DFT results

We ran DFT (PBE) on CaSnF6 [R-3] and found that its net magnetic moment is 0.00 μB/atom.

We ran DFT (r2SCAN) on LiBeH3 [P-1] and found that its formation energy is -0.25 eV/atom.

We ran DFT (PBE) on U2IrC2 [I4/mmm] and found that its calculated band gap is 0.00 eV.

We ran DFT (PBE) on Ge(SeO3)2 [P2_1/c] and found that its formation energy is -1.03 eV/atom.

We ran r2SCAN+rVV10 on VReO6 [Cm] and found that its calculated band gap is 1.71 eV.

When LiThON [Pnma] is calculated with hybrid DFT (HSE06), the calculated band gap is 4.05 eV.

We ran DFT (r2SCAN) on Li2SrCdN2 [R-3m] and found that its density is 4.51 g/cm³, its energy above competing phases is 138 meV/atom and its cohesive energy is 2.95 eV/atom.

When Zr2Fe3Ni9P7 [P-6] (double counting: fixed, kelvin: 600) is calculated with PBEsol+DMFT at 600 K with a fixed double counting, paramagnetic, the paramagnet's gap by DMFT is 0.0 eV, the mass enhancement by DMFT is 1.8, the electronic heat capacity coefficient γ by DMFT, per formula unit is 77.8 mJ/(mol K²), the paramagnet's largest lasting local moment along one axis by DMFT is 1.1 μB and the largest instantaneous local moment along one axis by DMFT is 1.99 μB.

We ran r2SCAN+rVV10 on B2P3 [Cmc21] and found that its volume is 13.3 Å³/atom.

We ran DFT (PBE) on MgPa2O6 [P4_2/mnm] and found that its calculated least direct gap is 3.24 eV.

When CsTlO2 [R-3m] is calculated with DFT (r2SCAN), the volume is 18.3 Å³/atom.

We ran hybrid DFT (HSE06) on Na2BaCu2As2 [Pm] and found that its calculated least direct gap is 1.25 eV.

Experiment gives SrTiO3 (Pm-3m) a volume of 11.85 Å³/atom (diffraction). When SrTiO3 [R-3c] is calculated with DFT (r2SCAN), the volume is 11.9 Å³/atom.

When AgCd2InSe4 [I-42m] is calculated with r2SCAN+rVV10, the net magnetic moment is 0.00 μB/atom.

When NaMn2CrO6 [C2/c] is calculated with PBE+U (remark: the magnetic order is undecided), the net magnetic moment is 0.90 μB/atom.

We ran r2SCAN+U on KCrVF6 [Pmmm] and found that its volume is 14.1 Å³/atom.